Simulation summary

Calculations on trigonal InAl<sub>5</sub>As<sub>3</sub>Sb<sub>3</sub> [P3m1] (-1.5% biaxial strain parallel to (11-20), zero out-of-plane strain) with hybrid DFT (HSE06) (remark: without LO-TO splitting) yield a highest phonon wavenumber at q = 0 (without LO–TO splitting) of 389 cm-1.
Calculations on tetragonal NaMg<sub>4</sub>SbBi<sub>2</sub> [P4/mmm] with DFT (r2SCAN) (remark: without LO-TO splitting) yield a highest phonon wavenumber at q = 0 (without LO–TO splitting) of 269 cm-1.
With optB88-vdW, we obtain for cubic MgHfAu<sub>2</sub> [Fm-3m] (in the MgHfPd<sub>2</sub> lattice) (remark: without LO-TO splitting) a highest phonon wavenumber at q = 0 (without LO–TO splitting) of 281 cm-1.
Calculations on VPd2Pt [P4/mmm] with DFT-LDA (remark: without LO-TO splitting) yield a highest phonon wavenumber at q = 0 (without LO–TO splitting) of 231 cm-1.
With DFT (PBEsol), we obtain for orthorhombic ordered CrIn<sub>0.5</sub>Ga<sub>0.5</sub>O<sub>4</sub> [Imm2] (in the Mo<sub>2</sub>InGaO<sub>8</sub> lattice) (remark: without LO-TO splitting) a highest phonon wavenumber at q = 0 (without LO–TO splitting) of 670 cm-1.
With EAM (force field), we obtain for orthorhombic CoAu<sub>5</sub> [Cmmm] (remark: not the ground state; doubtful: it relaxed to a cell whose proportions differ from the given one's by over 8%; without LO-TO splitting) a highest phonon wavenumber at q = 0 (without LO–TO splitting) of 153 cm-1.
Calculations on monoclinic BaPdTe<sub>2</sub>O<sub>6</sub> [C2/c] with DFT (r2SCAN) (remark: without LO-TO splitting) yield a highest phonon wavenumber at q = 0 (without LO–TO splitting) of 791 cm-1.
With rVV10, we obtain for trigonal ordered TiS<sub>1.5</sub>Se<sub>0.5</sub> [P-3m1] (remark: without LO-TO splitting) a highest phonon wavenumber at q = 0 (without LO–TO splitting) of 350 cm-1.
Calculations on monoclinic Al<sub>4</sub>BAs<sub>3</sub>Sb<sub>2</sub> [Cm] with DFT (PBEsol) (remark: without LO-TO splitting) yield a highest phonon wavenumber at q = 0 (without LO–TO splitting) of 574 cm-1.
With hybrid DFT (HSE06), we obtain for rhombohedral InGa<sub>2</sub>SbN<sub>4</sub> [R3m] (remark: without LO-TO splitting) a highest phonon wavenumber at q = 0 (without LO–TO splitting) of 669 cm-1.
Calculations on zinc-blende HgSe [F-43m] (-1% biaxial strain in the (110) plane) with DFT (r2SCAN) (remark: without LO-TO splitting) yield a highest phonon wavenumber at q = 0 (without LO–TO splitting) of 119 cm-1. As measured, unstrained HgSe (F-43m) has a highest zone-centre phonon of 132 cm⁻¹ (far-infrared reflectivity).
Calculations on rhombohedral Ta<sub>3</sub>Mo<sub>3</sub>Pt<sub>2</sub> [R32] with DFT (PBEsol) (remark: without LO-TO splitting) yield a highest phonon wavenumber at q = 0 (without LO–TO splitting) of 271 cm-1.
With DFT (PBEsol), we obtain for tetragonal ordered KNa<sub>0.5</sub>Li<sub>0.5</sub>Te [P-4m2] (remark: without LO-TO splitting) a highest phonon wavenumber at q = 0 (without LO–TO splitting) of 265 cm-1.
With PET-OMat-S (machine-learned potential), we obtain for orthorhombic NbWSi [Fmmm] (remark: without LO-TO splitting) a highest phonon wavenumber at q = 0 (without LO–TO splitting) of 445 cm-1.
With DFT (PBEsol), we obtain for tetragonal ordered Mg<sub>0.2</sub>Zn<sub>0.8</sub>S<sub>0.2</sub>Se<sub>0.8</sub> [I-4m2] (remark: without LO-TO splitting) a highest phonon wavenumber at q = 0 (without LO–TO splitting) of 342 cm-1.
With DFT (PBEsol), we obtain for orthorhombic Rb<sub>3</sub>InI<sub>4</sub> [Cmmm] (remark: without LO-TO splitting) a highest phonon wavenumber at q = 0 (without LO–TO splitting) of 87 cm-1.
With MACE-MPA-0 (machine-learned potential), we obtain for In3GaP2Sb2 [C2] (+2% biaxial strain in the (100) plane) (remark: without LO-TO splitting) a highest phonon wavenumber at q = 0 (without LO–TO splitting) of 309 cm-1.
With DFT (r2SCAN), we obtain for tetragonal BaHgAsH [P4/nmm] (remark: without LO-TO splitting) a highest phonon wavenumber at q = 0 (without LO–TO splitting) of 772 cm-1.
With rev-vdW-DF2, we obtain for Nb2S [P4/nmm] (remark: without LO-TO splitting) a highest phonon wavenumber at q = 0 (without LO–TO splitting) of 309 cm-1.
With PET-OMat-S (machine-learned potential), we obtain for tetragonal Hf<sub>2</sub>MoIn [P4/mmm] (P = 4 GPa) (remark: without LO-TO splitting) a highest phonon wavenumber at q = 0 (without LO–TO splitting) of 195 cm-1.
Calculations on cubic SrCaAuBi [F-43m] with DFT-LDA (remark: without LO-TO splitting) yield a highest phonon wavenumber at q = 0 (without LO–TO splitting) of 153 cm-1.
With DFT (PBEsol), we obtain for tetragonal Zr<sub>3</sub>GeO<sub>8</sub> [I-42m] (under +2.25% shear between [001] and [110]) (remark: without LO-TO splitting) a highest phonon wavenumber at q = 0 (without LO–TO splitting) of 737 cm-1.
Calculations on monoclinic ordered MgSiP<sub>1.5</sub>Sb<sub>0.5</sub> [C2] with DFT (PBEsol) (remark: without LO-TO splitting) yield a highest phonon wavenumber at q = 0 (without LO–TO splitting) of 470 cm-1.
Calculations on rhombohedral ordered Cd<sub>0.5</sub>Hg<sub>0.25</sub>Zn<sub>0.25</sub>Se [R3m] with DFT (r2SCAN) (remark: without LO-TO splitting) yield a highest phonon wavenumber at q = 0 (without LO–TO splitting) of 220 cm-1.